[DFT (PBE)] CdO (cadmium monoxide) (space group #186) (remark: doubtful: it includes the strain energy of another functional's geometry): formation energy = -0.97 eV per atom [expt.: CdO (monteponite, Fm-3m): formation enthalpy -258.2 kJ/mol]
[PW91] rutile titanium(IV) oxide (space group #136): hole mass (harmonic mean over directions) = 3.310 m_e [expt.: TiO2 (anatase, I41/amd): hole mass 0.8 m_e]
[DFT-LDA] FeSi-type ruthenium monosilicide (space group #198): bulk modulus = 238 GPa
[SevenNet-l3i5 (machine-learned potential)] AgPd2Sn (space group #160): volume = 17.4 Å³ per atom
[HSE06@PBE] ordered Sn0.5Ge0.5O (space group #99): calculated band gap = 1.14 eV
[AM05] Mn5FeSn2 (space group #38), pressure: 5 GPa: net magnetic moment = 1.19 μB per atom
[PET-OMat-S (machine-learned potential)] GeSi3C3Sn (space group #6): formation energy = 0.30 eV per atom
[PBE+U] GdNi2Si3 (space group #139): largest spin moment on one atom = 6.900 μB
[DFT (PBEsol)] TiTaRu2 (space group P4/mmm), on the lattice of TiWRu2: mean distance to the nearest neighbour = 2.626 Å, mean distance from the Ta site to its 14 nearest neighbours = 2.866 Å
[DFT (PBE)] Pb4Sn3S5Se2 (space group #160), (0001) biaxial strain, ε = -2%: strain normal to the (0001) plane = 1.967 %
[DFT (PBEsol)] Ag4CuAl5 (space group P-6m2), -2.25% uniaxial strain along [0001]: mean transverse strain = 0.702 %
[DFT (PBEsol)] MgAgAs-type LuAuSn: volume = 23.5 Å³ per atom [expt.: volume 23.58 Å³/atom (diffraction)]